Simulation summary

1. GeI2, sheet: hybrid DFT (HSE06) E_vac − E_CBM 3.4 eV
2. TiNbSi4 (F222): DFT (r2SCAN) V/N 14 Å^3/atom
3. CsVF4 (P-62m): HSE03 net magnetic moment μ 0.3 μ_B/atom
4. 2H-WSSe, nanosheet, 3-layer stack: PBE+D3(BJ) (remark: doubtful) E_vac − E_VBM 3.7 eV
5. rock-salt MgO(001) surface, film 10.6 angstroms in thickness: hybrid DFT (HSE06) calculated direct band gap 4.939 eV [experimental value: bulk MgO (Fm-3m): band gap 7.8 eV]
6. hexagonal FeSe(10-10) surface, film 9.9 angstroms in thickness: DFT (PBE) average distance from each atom to its closest neighbor 2.440 Å, vertical distance between the film's topmost and bottommost nuclei 8.973 Å, smallest interatomic separation 2.274 Å
7. Ge2Si(100) surface (Pmn2_1), hydrogen-terminated film, 6.0 Å thick: hybrid DFT (HSE06) calculated direct band gap 2.255 eV
8. HfSn2GeO8 (P-1): WC (remark: doubtful: it includes the strain energy of another functional's geometry) alloy formation enthalpy from the C2/m parent compounds HfSn3O8 and HfGe3O8 12.93 meV atom⁻¹
9. CaPd2As2 (I4/mmm), neutral vacancy on the Pd sublattice (V_{Pd}), 25-atom supercell: optB88-vdW D(E) averaged from about 0.4 eV below to about 0.4 eV above EF 0.457 states/eV per atom
10. alpha-SnO, neutral vacancy on the Sn sublattice (V_{Sn}), (001)-oriented, in-plane biaxial strain of -0.75%, supercell size 32 atoms: vdW-DF D(E) averaged from about 0.4 eV below to about 0.4 eV above EF 0.118 states/eV per atom
11. NaNbO3(11-20) surface (R3c), film 10.8 angstroms in thickness: PBE0@PBE E_vac − E_VBM 8.1 eV
12. TaCo2 (Fd-3m), substitutional Ni on the Co site (Ni_{Co}), on 1 of 16 sublattice sites: DFT (PBEsol) (remark: doubtful) total spin magnetic moment of the cell 3.378 Bohr magnetons
13. Ta2W3Ge2Si8 (Fmm2), substitutional Ga on the Ge site (Ga_{Ge}), Ga doping level: 16.7%: r2SCAN+rVV10 D(E) averaged from about 0.4 eV below to about 0.4 eV above EF 0.239 states/eV per atom
14. WTe2, nanosheet: DFT-LDA E_vac − E_VBM 4.8 eV
15. LaSb2As3 (Amm2), substitutional Sn on the As site (Sn_{As}) (next to 6 Sb), doped with 16.7% tin, biaxially strained by +1.5% in the ordered crystal's own (10-10) plane: WC+SOC D(E) averaged from about 0.4 eV below to about 0.4 eV above EF 0.480 states/eV per atom
16. Al6SbAs4P (Cm): DFT (PBEsol) density 3.640 g/cm3, average distance from each atom to its closest neighbor 2.438 Å, lattice parameter a 6.984 Å, b lattice parameter 12.10 Å, c-axis length 6.635 Å, β (conventional cell) 90.00 deg
17. Ta2WMo3 (Amm2): DFT (PBE) V/N 17 Å^3/atom
18. Al (Fm-3m), (311) surface, 6.1 Å film: WC (remark: doubtful: it includes the strain energy of another functional's geometry) specific surface energy 1.1 J/m^2 [experimental value: Al (fcc, Fm-3m): mean surface energy 1.14 J/m²]
19. Ga2AlP3 (P3m1): DFT (PBE) calculated Eg 1.6 eV
20. TiHf3NbC5 (Cm), neutral Ti-on-Hf antisite (site 1 of 3), 30-atom cell: SCAN D(E) averaged from about 0.4 eV below to about 0.4 eV above EF 0.204 states/eV per atom
21. ZrTi3Si3Ge (Pm), neutral vacancy on the Ti sublattice (V_{Ti}) (site 1 of 3), 32-atom supercell: DFT (PBEsol) D(E) averaged from about 0.4 eV below to about 0.4 eV above EF 0.474 states/eV per atom
22. CuPt-ordered Ga2PAs(11-20) surface, film 3.9 angstroms in thickness: PET-OMAD-S (machine-learned potential) specific surface energy 0.6 J/m^2
23. NiAs-type CrTe(10-10) surface (P6_3/mmc), film 7.0 angstroms in thickness: DFT (PBEsol) average distance from each atom to its closest neighbor 2.768 Å, vertical distance between the film's topmost and bottommost nuclei 5.917 Å, smallest interatomic separation 2.763 Å
24. Ta5As4 (I4/m): revPBE calculated Eg 0.0 eV
25. Ti3VO8 (Cm): DFT (PBE) net magnetic moment μ 0.1 μ_B/atom
26. FeMn(101) surface (P4/mmm), film 4.0 angstroms in thickness: DFT-LDA (remark: doubtful: it includes the strain energy of another functional's geometry) specific surface energy 3.3 J/m^2
27. Li3AlGa2S3Se3(010) surface (Cm), film 11.0 angstroms in thickness: DFT-LDA E_vac − E_VBM 5.9 eV
28. Ga2CO(11-20) surface (P3m1), film 6.7 angstroms in thickness: DFT (PBE) specific surface energy 1.0 J/m^2
29. InP, thin film exposing the (110) face, thickness ~8 Å, Sb replacing the outermost P atoms: PBE0@PBE calculated direct band gap 1.926 eV
30. Ga2NAs (Cm), neutral vacancy on the As sublattice (V_{As}) (site 1 of 4), 32-atom supercell: DFT (r2SCAN) (remark: doubtful) D(E) averaged from about 0.4 eV below to about 0.4 eV above EF 0.108 states/eV per atom
31. Sn3GeSe8 (P-3m1), sheet, 2 layers: HSE03 E_vac − E_VBM 6.2 eV
32. Sr4SeS3 (Pm-3m): HSE03 (remark: doubtful: it includes the strain energy of another functional's geometry) alloy formation enthalpy from the Fm-3m parent compounds SrSe and SrS 11.25 meV atom⁻¹